DFT results

At the HSE06 hybrid DFT level, Ru4Cu2NiAl7 (C2/m, no. 12) shows a computed band gap of 0.00 eV.
At the HSE12 level, CoN2 (Pnnm) shows a computed band gap of 0.00 eV.
At the EAM (force field) level, Ni3Pd (Imm2, no. 44) shows a volume of 12.1 Å³/atom.
At the SOGGA level, KAlTe2 (P42/m) (+3% biaxial strain in the (001) plane, other dimensions held) shows a mean electron mass of 0.73 m_e.
According to HSE06 hybrid DFT, B6As5Sb (Cm) has a shortest distance from As to its first shell of neighbours of 2.026 Å and a longest distance from As to its first shell of neighbours of 2.117 Å.
According to HISS, Ni7Ge (P-6m2) (+3.6% biaxial strain in the (0001) plane, other dimensions held) has a computed band gap of 0.00 eV.
According to DFT (PBEsol), MoPd8 (I4/mmm, no. 139) (biaxially strained by +1.5% in the (001) plane) (remark: doubtful: the average over energy may be far from the value at the Fermi level itself, and can even change the other way) has a density of states within about 0.2 eV of the Fermi level of 0.873 states/eV per atom.
According to WC, Mg2Pd5Ag3Au2 (Cm, no. 8) has a computed band gap of 0.00 eV.
According to r2SCAN meta-GGA, Na3TaSe3Te (Cmc21, no. 36) has an energy of formation of -1.08 eV/atom.
According to r2SCAN+rVV10, ZnSnO2 (Imma, no. 74) (remark: doubtful: it includes the strain energy of another functional's geometry) has an energy of formation of -1.30 eV/atom.
According to DFT (PBEsol), CdMn3Se2Te2 (R3m, no. 160) (at a pressure of 0.5 GPa) (remark: not the ground state) has a volume of 27.9 Å³/atom.
According to PET-MAD-S 1.6+D3(BJ) (machine-learned potential), Nb2O5 (C2/m, no. 12) (+1.5% shear, axes [001] and [010]) (remark: doubtful: it relaxed to a cell whose proportions differ from the given one's by over 8%) has an energy relative to the unstrained cell of 0.227 meV/atom and a shear stress of 0.260 GPa.
At the rMS-RPBEl level, Rb2CaBr4 (I4/mmm) shows a mean electron mass of 0.43 m_e.
According to rVV10, C3Cl3N3 (C2/c, no. 15) has a computed smallest direct gap of 3.717 eV.
According to AM05, ZnInAlTe4 (I-4, no. 82) (remark: doubtful: it includes the strain energy of another functional's geometry) has an energy of formation of -0.34 eV/atom.
At the HSE06 hybrid DFT level, MgMn2SSe2 (Imm2) (on the lattice of MgZn2SSe2) shows a mean distance to the nearest neighbour of 2.447 Å and a mean distance from the Mn site to its 4 nearest neighbours of 2.474 Å.
According to HSE06 hybrid DFT, C54 TiGe2 (Fddd) (+1% biaxial strain in the (010) plane, other dimensions held) has a computed band gap of 0.00 eV. In experiments on unstrained TiGe2 (Fddd), the band gap is 0 eV (metallic, no gap).
At the DFT (PBEsol) level, Cs2ScAgF6 (Fm-3m) (remark: doubtful) shows a hole mass (harmonic mean over directions) of 2.411 m_e.
According to rigid-ion Morse (force field), ilmenite-type MgGeO3 (R-3) (-0.5% uniaxial strain along [1-100]) has a volume of 9.9 Å³/atom. Measurements on unstrained MgGeO3 (R-3) find a volume of 9.67 Å³/atom (diffraction).
According to r2SCAN meta-GGA, Sc3Zn4Si4 (Immm) has a density of states within about 0.4 eV of the Fermi level of 0.432 states/eV per atom.
According to SevenNet-0 (machine-learned potential), CoFePdNi (P2/m, no. 10) has an energy of formation of 0.06 eV/atom.
At the DFT (PBEsol) level, Fe2PtB2 (P4/mbm) shows a volume of 9.5 Å³/atom.
At the HSE06 hybrid DFT level, Rb2Al2PbSn (P4mm, no. 99) (+6.75% shear, axes [110] and [001]) shows a computed band gap of 0.00 eV.
At the DFT (PBEsol) level, ScHf3Co8 (R3m, no. 160) shows a volume of 12.9 Å³/atom.
At the mTASK level, PuGa2 (P6/mmm, no. 191) (biaxially strained by +1.5% in the (11-20) plane) shows a net moment of 2.03 μB/atom.
At the r2SCAN meta-GGA level, HoSeH (P-6m2, no. 187) (remark: not the ground state) shows a volume of 16.4 Å³/atom.
According to rev-vdW-DF2, BS (P63/mmc, no. 194) has an energy of formation of 0.77 eV/atom.
At the HISS level, C15 PuNi2 shows a computed band gap of 0.00 eV.
According to r2SCAN meta-GGA, RbTlSc2Te4 (P-6m2, no. 187) has an elastic Debye temperature of 195.0 K.
According to r2SCAN meta-GGA, CePd2Al3In5 (Cm, no. 8) (biaxially strained by +1.5% in the (100) plane) has a density of states within about 0.4 eV of the Fermi level of 0.396 states/eV per atom, a spin polarisation near the Fermi level of 35.08 % and a largest spin moment on one atom of 1.017 μB.
According to HSE06 hybrid DFT, NaCuSe (P63/mmc, no. 194) has a computed smallest direct gap of 1.151 eV and a hole mass (harmonic mean over directions) of 0.255 m_e.
According to r2SCAN meta-GGA, K2FeSe2O6 (R-3m, no. 166) has a volume of 15.0 Å³/atom.